PBEsol predicts that cubic barium titanate has a V/N of 13 Å³ per atom. When it is measured, the volume is 12.86 Å³/atom (diffraction).
r2SCAN predicts that orthorhombic perovskite strontium stannate [No. 62] (+5.4% shear strain between [001] and [010]) has an orientationally averaged effective hole mass (harmonic average) of 1.796 m_e, an E(ε) − E(0) of 10.74 meV/atom and a shear component of the stress tensor of 4.790 GPa.
HSE06 predicts that AlB6P7 [R3] has a computed bandgap of 2.0 eV.
HSE06 gives AuCoCu4Sn6 [No. 164] (at 10 GPa) a computed bandgap of 0.0 eV.
r2SCAN gives Co3Fe2Pd4 [No. 12] a total magnetic moment per atom of 1.5 μB/atom.
PBEsol predicts that delafossite copper indium oxide has an effective mass of electrons of 0.50 m_e.
rev-vdW-DF2 predicts that InScTe3 [No. 36] has an effective mass of electrons of 0.43 m_e.
HSE06 predicts that CoIr3 [I4/mmm] (on the lattice of CoPt3) has a total magnetic moment per atom of 0.7 μB/atom.
HSE06 predicts that BiLa4S7 [No. 115] has an E_f of -1.9 eV per atom.
r2SCAN predicts that CdRb4Sn2Zn [No. 12] has a lowest zone-centre optic mode frequency (negative when imaginary) of 39.86 cm⁻¹.
PBEsol gives CaRhSe3 [No. 63] a mean density of states in a window of roughly ±0.2 eV centred on E_F of 0.461 states/eV per atom.
rev-vdW-DF2 predicts that Ga2SSe [No. 164] has an E_f of -0.6 eV per atom.